Calculated properties

lead fluoride in Fm-3m, cubic by DFT (PBE) → atomic volume 17.9 Å³/atom [expt.: volume = 17.46 Å³/atom (diffraction)]
strontium metaniobate in P4/mmm, tetragonal, +2.25% biaxial strain in the (001) plane by GW (G0W0@PBE) → computed bandgap 2.57 eV [expt.: unstrained SrNb2O6 (P21/c): band gap = 4.18 eV (powder, UV-vis diffuse reflectance absorption edge)]
Na₃BaLuSe₄ in P-43m, cubic, +0.5% uniaxial strain along [001] by DFT (PBEsol) → ρ 3.945 g/cc, average nearest-neighbor distance 2.816 Å, shortest Se–X distance (X in the first shell) 2.688 Å, longest Se bond length in the first coordination shell 3.067 Å, average transverse strain -0.184 %
SnSi₄C₅ in I-4m2, tetragonal, +1.8% shear strain between [100] and [001] by DFT (PBE) → conduction-band effective mass 0.30 m_e
NbW2MoSe8 in Pmm2, -2.4% uniaxial strain along [001] by PBE+D3(BJ) (remark: doubtful: the average over energy may be far from the value at the Fermi level itself, and can even change the other way) → near-Fermi-level density of states (DOS, window half-width ≈ 0.4 eV) 0.273 states/eV per atom
WAs in P6₃mc, hexagonal by DFT (PBEsol) (remark: doubtful) → average vF 3.532 10⁵ m/s
Li2CaGeO4 in I-42m, -1.5% biaxial strain in the (001) plane by rigid-ion Morse (force field) → atomic volume 11.0 Å³/atom [expt.: unstrained Li2CaGeO4 (I-42m): volume = 10.89 Å³/atom (diffraction)]
TaNbNi2Al4 in Cm, +1.5% biaxial strain in the (001) plane by PET-OMat-S (machine-learned potential) → atomic volume 14.9 Å³/atom
HfZrTi2O8 in Pm by DFT (PBE) → formation energy from the elements -3.20 eV atom⁻¹
MgZn5Sb4 in P-42m by PET-OMat-S (machine-learned potential) → atomic volume 26.7 Å³/atom
C11b niobium disilicide in I4/mmm, tetragonal by PET-MAD-S 1.6 (machine-learned potential) → softest optical mode frequency at q = 0 (negative if unstable) 272.3 cm-1
TiSnS₃Se in P3m1, trigonal, +2.4% biaxial strain in the (0001) plane by r2SCAN+rVV10 (remark: without LO-TO splitting) → highest-frequency Γ mode without LO–TO splitting 353 cm-1
Pt₃IrGe₂Si₂ in Pm, monoclinic, +1.5% biaxial strain in the (010) plane by DFT (LDA) → near-Fermi-level density of states (DOS, window half-width ≈ 0.2 eV) 0.254 states/eV per atom
Ba₃ZrTi₂O₉ in P4/mmm, tetragonal, -1.2% biaxial strain in the (001) plane by PET-OMAD-S (machine-learned potential) → atomic volume 13.1 Å³/atom
anti-Ruddlesden-Popper Ba₄Sb₂O by DFT (PBE) → atomic volume 37.4 Å³/atom [expt.: volume = 33.55 Å³/atom (diffraction)]
Cd₃SeTe₂ in Imm2, orthorhombic, +0.75% biaxial strain in the (010) plane by WC → atomic volume 32.5 Å³/atom
MoPd₂NiGe₂ in P-4m2, tetragonal, -2.4% biaxial strain in the (100) plane, other dimensions held by DFT (PBEsol) → computed bandgap 0.00 eV
LiAuGa₂ in Fm-3m, cubic by DFT (PBEsol) → C44 39.26 GPa, Poisson's ratio from the Hill-averaged bulk and shear moduli 0.409
Cr2MoO9 in P4/mmm, at 2.5 GPa by AM05 (remark: doubtful) → near-Fermi-level density of states (DOS, window half-width ≈ 0.4 eV) 0.459 states/eV per atom
TaReS₃Se in P3m1, trigonal by PBE+D3(BJ) → atomic volume 18.6 Å³/atom
V₃Mn₃Ga₅ in P6₃/mmc, hexagonal by DFT (PBE) → a 8.433 Å, c 5.136 Å
In₄TeSeS₂ in P3m1, trigonal by PBE+D3(BJ) → compression modulus 27 GPa
HoFe₂Sn₂ in I4/mmm, tetragonal by DFT (PBEsol) → formation energy from the elements -0.13 eV atom⁻¹
beta-silicon nitride, +3.6% uniaxial strain along [11-20] by PET-OMat-S (machine-learned potential) → strain-induced change in total energy 13.42 meV per atom, applied uniaxial stress (σ > 0 for tension) 11.43 GPa
L12 TiAl3 in Pm-3m by DFT (PBE) → near-Fermi-level density of states (DOS, window half-width ≈ 0.2 eV) 0.593 states/eV per atom, GH 69.52 GPa, E_Hill 171.2 GPa, C11 186.5 GPa, C12 66.11 GPa, C44 76.52 GPa [expt.: TiAl3 (DO_22, I4/mmm): Young's modulus = 216 GPa (298 K); TiAl3 (tI8, I4/mmm): shear modulus = 93 GPa (polycrystal, average of single-crystal constants)]
Sb2IrCoO6 in P4mm by rev-vdW-DF2 → net spin moment 0.27 μ_B/atom
LiVNCl in P-6m2 by DFT (PBEsol) → computed bandgap 0.00 eV
ZrTiSi₄ in F222, orthorhombic by DFT (PBEsol) → near-Fermi-level density of states (DOS, window half-width ≈ 0.2 eV) 0.364 states/eV per atom
chalcopyrite MgSiP2 in I-42d, +1.6% uniaxial strain along [001] by SCAN → conduction-band effective mass 0.35 m_e
PbHgSTe in P4/mmm, tetragonal by DFT (PBEsol) → a 4.124 Å, c 6.332 Å, ρ 8.749 g/cc, average nearest-neighbor distance 2.916 Å
MgNi₃O₄ in R-3m, rhombohedral, at 6 GPa by PW91 → net spin moment 0.00 μ_B/atom
ScNi₆C₂Te₂ in Pm, monoclinic, +1.2% biaxial strain in the (100) plane by DFT (PBEsol) → computed bandgap 0.00 eV